Relaxed structures from a DFT study of Pd on Si's site in Si3N4 (P31c)

They can include metastable forms and reference structures, such as a clean host or a free molecule. Learned potentials proposed many of the starting structures, and made any amorphous part.

A periodic cell (N48PdSi35, charge -2, atomic moments summing to 1.7 μB), relaxed in r2SCAN with forces of up to 0.20 eV/Å left:
84
Lattice="3.8763 -6.7139 5.6197 -7.7525 0 5.6197 -3.8763 -6.7139 -5.6197" pbc="T T T"
N -3.834 -6.776 -3.997
N -2.688 -8.879 -2.615
N -6.358 -6.759 -2.554
N -2.583 -4.598 -2.593
N -5.034 -9.34 -1.297
N -8.794 -6.405 -1.259
N -1.015 -6.341 -1.277
N -1.147 -2.635 -1.282
Si -3.554 -8.404 -1.176
N -3.89 -6.675 -1.213
Si -5.519 -6.127 -1.161
Si -2.557 -5.576 -1.168
N -5.682 -4.402 -1.151
Si -6.158 -9.6 -0.005
Si -7.962 -7.266 0.003
Si -0.179 -7.231 -0.039
Si -5.241 -3.264 0.036
Si -2.303 -2.883 0.001
Pd -1.168 -10.094 0.091
N -2.748 -8.7 0.225
N -6.319 -6.751 0.232
N -2.676 -4.57 0.224
N -5.582 -9.03 1.549
N -8.76 -7.041 1.542
N -1.013 -7.034 1.507
N -1.687 -2.315 1.529
Si -10.29 -7.877 1.638
Si -2.558 -7.836 1.619
N -5.011 -4.061 1.561
Si 0.31 -11.78 1.693
Si -5.494 -7.293 1.656
N -3.881 -6.687 1.685
Si -3.558 -5.004 1.655
Si -1.616 -0.56 1.653
N -1.219 -11.192 1.862
N -0.018 -4.506 2.427
N -3.895 -11.204 2.517
N -7.731 -4.469 2.471
Si -4.096 -12.885 2.828
Si -5.226 -10.166 2.817
Si -7.963 -6.157 2.813
Si -0.213 -6.193 2.788
Si 1.56 -3.851 2.766
Si -6.171 -3.816 2.806
Si -9.088 -3.436 2.785
Si -1.334 -3.45 2.796
Si -2.326 -10.567 2.884
N -6.514 -11.316 3.037
N -2.632 -8.849 3.03
N 1.374 -6.839 3.023
N -6.31 -6.66 3.03
N -2.626 -4.595 3.036
N -6.542 -2.131 3.024
N 2.164 -4.574 4.127
N -4.946 -9.38 4.341
N -1.016 -6.405 4.342
N -5.536 -4.383 4.319
Si -3.527 -8.415 4.443
Si 2.226 -6.198 4.402
Si -6.465 -12.303 4.467
N -3.86 -6.711 4.467
Si -5.487 -6.114 4.459
Si -2.544 -5.587 4.455
Si -7.43 -1.713 4.454
N -7.512 -8.734 4.995
N -0.008 -8.958 5.31
N -3.853 -2.231 5.283
Si -6.167 -9.569 5.567
Si -0.213 -7.266 5.623
Si -5.197 -3.266 5.59
N 1.433 -6.773 5.83
N -2.656 -4.576 5.843
N -6.479 -2.128 5.816
N -6.565 -11.273 5.852
N -2.618 -8.793 5.854
N -6.304 -6.604 5.878
N -5.539 -9.028 7.118
N -5.023 -4.068 7.106
Si -5.512 -7.294 7.245
N -1.025 -7.014 7.159
Si -2.561 -7.813 7.271
N -3.879 -6.699 7.28
Si -3.575 -4.993 7.272
N -3.874 -6.746 10.076

A periodic cell (N48PdSi35), relaxed in DD-RSH-CAM with forces of up to 0.14 eV/Å left:
84
Lattice="3.8763 -6.7139 5.6197 -7.7525 0 5.6197 -3.8763 -6.7139 -5.6197" pbc="T T T"
N -3.865 -6.748 -3.988
N -2.679 -8.882 -2.631
N -6.354 -6.704 -2.582
N -2.603 -4.602 -2.623
N -5.016 -9.34 -1.281
N -1.019 -6.327 -1.284
N -1.161 -2.624 -1.278
Si -3.525 -8.424 -1.19
N -3.876 -6.71 -1.197
N -8.815 -6.367 -1.245
Si -5.511 -6.142 -1.168
Si -2.573 -5.572 -1.178
N -5.612 -4.407 -1.226
Pd -1.049 -10.054 -0.062
Si -6.171 -9.587 -0.009
Si -7.981 -7.253 0.009
Si -0.212 -7.099 0.019
Si -5.231 -3.274 0.015
Si -2.313 -2.877 0.006
N -2.545 -8.733 0.16
N -6.33 -6.748 0.215
N -2.697 -4.563 0.203
N -5.563 -9.023 1.532
N -8.788 -7 1.536
N -1.03 -6.984 1.535
N -5.031 -4.092 1.537
N -1.694 -2.32 1.538
Si -10.304 -7.856 1.627
Si -2.537 -7.839 1.61
Si -5.5 -7.288 1.638
N -3.871 -6.718 1.635
Si -3.563 -5.016 1.637
Si -1.638 -0.586 1.649
Si 0.274 -11.767 1.688
N -1.237 -11.022 1.698
N -0.036 -4.495 2.444
N -3.912 -11.195 2.535
N -7.745 -4.46 2.484
Si -4.116 -12.873 2.831
Si -5.24 -10.153 2.802
Si -0.232 -6.165 2.823
Si -7.966 -6.139 2.803
Si 1.527 -3.857 2.752
Si -6.176 -3.815 2.796
Si -9.087 -3.43 2.807
Si -1.349 -3.446 2.806
Si -2.353 -10.558 2.863
N -6.532 -11.299 3.01
N -2.663 -8.854 3.002
N 1.377 -6.783 3.006
N -6.321 -6.666 3.02
N -2.626 -4.605 3.019
N -6.565 -2.135 3.007
N 2.042 -4.574 4.206
N -4.988 -9.345 4.333
N -5.547 -4.375 4.315
Si -6.497 -12.294 4.419
Si -3.53 -8.397 4.428
N -3.87 -6.705 4.445
N -1.03 -6.405 4.355
Si 2.206 -6.231 4.419
Si -5.489 -6.101 4.437
Si -2.556 -5.581 4.446
Si -7.436 -1.712 4.444
N -7.563 -8.699 5.219
N -0.013 -8.957 5.327
N -3.867 -2.216 5.311
Si -6.113 -9.535 5.604
Si -0.236 -7.276 5.634
Si -5.206 -3.261 5.596
N -6.78 -11.177 5.765
N -2.614 -8.8 5.825
N 1.42 -6.804 5.83
N -2.686 -4.558 5.82
N -6.48 -2.105 5.808
N -6.303 -6.621 5.856
N -5.523 -9.019 7.133
N -5.048 -4.087 7.115
Si -5.504 -7.273 7.246
N -1.036 -7.012 7.166
Si -3.582 -4.994 7.239
Si -2.567 -7.822 7.256
N -3.878 -6.697 7.262
N -3.891 -6.736 10.064

A periodic cell (N48PdSi35, net moment 4 μB), relaxed in DD-RSH-CAM:
84
Lattice="3.8763 -6.7139 5.6197 -7.7525 0 5.6197 -3.8763 -6.7139 -5.6197" pbc="T T T"
N -3.853 -6.747 -3.981
N -2.691 -8.884 -2.624
N -6.324 -6.689 -2.585
N -2.555 -4.627 -2.594
N -5.028 -9.355 -1.289
Si -3.608 -8.39 -1.254
N -8.783 -6.399 -1.261
N -1.023 -6.397 -1.261
N -1.145 -2.631 -1.271
N -3.878 -6.688 -1.194
Si -5.515 -6.121 -1.154
Si -2.545 -5.578 -1.157
N -5.627 -4.397 -1.185
Pd -1.219 -10.134 -0.033
Si -6.169 -9.6 0.004
Si -7.967 -7.263 0.008
Si -0.165 -7.194 0.007
Si -5.225 -3.26 0.035
Si -2.302 -2.88 0.004
N -2.725 -8.737 0.216
N -6.317 -6.759 0.224
N -2.684 -4.566 0.219
N -5.527 -9.03 1.531
N -8.768 -7.024 1.543
N -1.046 -7.023 1.508
N -1.686 -2.316 1.537
Si -10.293 -7.855 1.624
N -5.022 -4.073 1.552
Si -1.623 -0.577 1.638
Si 0.338 -11.763 1.692
Si -2.573 -7.792 1.694
Si -5.505 -7.291 1.656
N -3.888 -6.686 1.675
Si -3.566 -4.995 1.652
N -1.125 -10.93 1.785
N -0.034 -4.513 2.426
N -3.872 -11.195 2.524
N -7.724 -4.484 2.515
Si 1.535 -3.87 2.722
Si -4.093 -12.876 2.825
Si -5.213 -10.164 2.818
Si -7.968 -6.162 2.823
Si -0.224 -6.193 2.803
Si -6.166 -3.821 2.811
Si -1.347 -3.465 2.788
Si -9.063 -3.444 2.813
Si -2.317 -10.554 2.893
N -6.498 -11.317 3.021
N -2.677 -8.851 3.026
N 1.366 -6.841 3
N -6.322 -6.685 3.039
N -2.624 -4.608 3.031
N -6.549 -2.143 3.018
N 2.139 -4.603 4.098
N -4.982 -9.365 4.348
N -1.024 -6.412 4.342
N -5.53 -4.388 4.321
Si -6.459 -12.312 4.445
Si 2.231 -6.245 4.379
Si -3.547 -8.411 4.463
N -3.862 -6.713 4.462
Si -5.483 -6.114 4.452
Si -2.549 -5.588 4.459
Si -7.422 -1.719 4.45
N -7.564 -8.789 5.233
N 0.001 -8.955 5.328
N -3.852 -2.226 5.312
Si -6.127 -9.597 5.619
Si -0.218 -7.271 5.627
Si -5.192 -3.267 5.59
N -6.614 -11.273 5.825
N -2.603 -8.791 5.842
N 1.436 -6.774 5.819
N -2.666 -4.568 5.836
N -6.468 -2.115 5.815
N -6.293 -6.639 5.867
N -5.495 -9.047 7.137
N -5.03 -4.084 7.1
Si -5.492 -7.309 7.245
N -1.018 -7.01 7.161
Si -2.552 -7.819 7.272
N -3.872 -6.704 7.277
Si -3.571 -5.002 7.262
N -3.869 -6.751 10.067

A periodic cell (N48PdSi35, net moment 2 μB), relaxed in DD-RSH-CAM with forces of up to 0.15 eV/Å left:
84
Lattice="3.8763 -6.7139 5.6197 -7.7525 0 5.6197 -3.8763 -6.7139 -5.6197" pbc="T T T"
N -3.86 -6.749 -3.984
N -2.678 -8.887 -2.632
N -6.335 -6.698 -2.58
N -2.568 -4.627 -2.608
N -5.008 -9.352 -1.278
N -1.009 -6.357 -1.272
N -1.15 -2.634 -1.268
Si -3.526 -8.429 -1.191
N -3.869 -6.716 -1.191
N -8.801 -6.378 -1.242
Si -5.502 -6.143 -1.157
Si -2.556 -5.59 -1.166
N -5.615 -4.411 -1.197
Pd -1.092 -10.077 -0.048
Si -6.161 -9.598 -0.003
Si -7.971 -7.265 0.011
Si -0.213 -7.139 0.03
Si -5.222 -3.276 0.032
Si -2.304 -2.889 0.011
N -2.56 -8.748 0.171
N -6.32 -6.764 0.22
N -2.687 -4.574 0.211
N -5.553 -9.034 1.538
N -8.776 -7.012 1.54
N -1.031 -6.997 1.543
N -5.018 -4.094 1.55
N -1.685 -2.323 1.541
Si -10.297 -7.859 1.629
Si -2.538 -7.848 1.625
Si -5.492 -7.299 1.645
N -3.866 -6.724 1.645
Si -3.555 -5.023 1.645
Si -1.629 -0.588 1.649
Si 0.3 -11.768 1.706
N -1.166 -10.948 1.763
N -0.028 -4.506 2.444
N -3.888 -11.198 2.54
N -7.727 -4.476 2.496
Si 1.536 -3.862 2.736
Si -4.101 -12.877 2.836
Si -5.225 -10.162 2.81
Si -7.959 -6.153 2.812
Si -0.226 -6.178 2.827
Si -6.164 -3.826 2.806
Si -1.342 -3.456 2.807
Si -9.067 -3.447 2.82
Si -2.334 -10.552 2.893
N -6.513 -11.313 3.015
N -2.664 -8.854 3.021
N 1.376 -6.814 3.01
N -6.314 -6.68 3.025
N -2.619 -4.613 3.027
N -6.551 -2.146 3.016
N 2.115 -4.583 4.148
N -4.989 -9.354 4.345
N -5.542 -4.391 4.325
Si -6.485 -12.308 4.429
Si -3.532 -8.404 4.446
N -1.022 -6.41 4.361
Si 2.224 -6.238 4.403
Si -5.486 -6.118 4.444
Si -7.424 -1.723 4.45
N -3.865 -6.711 4.456
Si -2.549 -5.588 4.454
N -0.001 -8.96 5.336
N -7.573 -8.749 5.251
N -3.856 -2.229 5.311
Si -6.108 -9.565 5.622
Si -0.224 -7.277 5.64
Si -5.197 -3.27 5.595
N -6.754 -11.207 5.782
N -2.608 -8.804 5.837
N 1.431 -6.785 5.829
N -2.674 -4.568 5.829
N -6.47 -2.114 5.814
N -6.302 -6.669 5.852
N -5.506 -9.044 7.145
N -5.039 -4.097 7.104
N -1.026 -7.015 7.173
Si -3.574 -5.005 7.249
Si -2.558 -7.827 7.266
Si -5.499 -7.3 7.251
N -3.876 -6.708 7.272
N -3.879 -6.751 10.067
